Simulation summary

Rb₂AgMoBr₆ (R3̄m) was studied in r2SCAN+U+rVV10, where its calculated band gap equals 2.42 eV.
Within DFT (r2SCAN), HfNbRhTi (P4mm, #99) is found to have a states at the Fermi level of 1.05 per eV per atom.
As measured, C8H18Cu2I2N2 (P21/c) has a volume of 11.05 Å³/atom (100 K, diffraction). C$_{8}$H$_{18}$Cu$_{2}$I$_{2}$N$_{2}$ (P2$_{1}$/c, #14) was studied in r2SCAN+rVV10, where its volume equals 10.6 Å³ per atom.
Ti5AgZn4 (P4/mmm) was studied in DFT (r2SCAN), where its shear modulus equals 62.7 GPa, its Young's modulus equals 159 GPa, its Poisson ratio equals 0.27, its density equals 6.44 g/cm³, its hydrostatic bulk modulus equals 116 GPa and its universal anisotropy index equals 1.2.
Within DFT (r2SCAN), Ti3NbC (C2/m) is found to have an energy of formation of -0.35 eV per atom.
AlCoCu$_{2}$O$_{7}$Sr$_{2}$ (Ima2, #46) was studied in r2SCAN+U shifted to the HSE06 gap, where its refractive index at 589 nm (along a) equals 2.04, its refractive index at 589 nm (along b) equals 2.33 and its refractive index at 589 nm (along c) equals 2.33.
Within DFT (r2SCAN), Pr2Ta3O8Se2 (Pnnm) is found to have a distance to the next valence band of 0.00 eV.
LuFe2Si2 (I4/mmm) was studied in DFT (r2SCAN), where its states at the Fermi level per eV per atom of its element (Lu 5d) equals 0.34, its states at the Fermi level per eV per atom of its element (Lu 4f) equals 0.002, its states at the Fermi level per eV per atom of its element (Fe 3d) equals 0.37 and its states at the Fermi level per eV per atom of its element (Si 3p) equals 0.13.
MgSrZn$_{10}$ (Pmmm, #47) was studied in DFT (r2SCAN), where its width of hyperbolic range equals 0.00 eV and its mean interband ε2 from 800 to 2500 nm equals 49.
BaZnCm$_{2}$S$_{5}$ (I4/mcm, #140) was studied in DFT (r2SCAN), where its energy above hull equals 34 meV/atom, its cohesive energy equals 4.89 eV/atom, its density equals 6.87 g/cm³, its net moment equals 0.00 μB per formula unit and its formation energy with spin-orbit coupling equals -2.007 eV/atom.
Within r2SCAN+rVV10, KCeHg2Br8 (P-1) is found to have a magnetisation of 0.028 T.
Np$_{2}$Rb$_{2}$S$_{6}$U (C2/m, #12) was studied in r2SCAN+rVV10, where its electron mass (along a) equals 1.4 m_e and its electron mass (along b) equals 2.1 m_e.
Within DFT (r2SCAN), CoHfSi$_{3}$ (Cmmm, #65) is found to have an energy of formation of -0.55 eV per atom.
Within DFT (r2SCAN), CuHfRh$_{2}$ (Fm$\bar{3}$m, #225) is found to have a nearest neighbours (Hf–Rh) of 2.68 Å and a nearest neighbours (Rh–Cu) of 2.68 Å.
Ge$_{3}$InPt$_{4}$Y$_{2}$ (P$\bar{4}$m2, #115) was studied in DFT (r2SCAN), where its field gradient Vzz (Y) equals 3.68 ×10²¹ V/m², its field gradient's asymmetry (Y) equals 0.43, its field gradient Vzz (In) equals -9.82 ×10²¹ V/m², its field gradient's asymmetry (In) equals 0.00, its quadrupole coupling size (In) equals 183 MHz and its highest NQR line (In) equals 30.5 MHz.
AlPt$_{2}$Sr$_{2}$ (C2/c, #15) was studied in DFT (r2SCAN), where its electrons per atom (filled shells, Pt 5d) equals 9.3, its band centre from the Fermi level (filled shells, Pt 5d) equals -3.29 eV, its electrons per atom (filled shells, Al 3p) equals 2.5 and its band centre from the Fermi level (filled shells, Al 3p) equals -2.69 eV.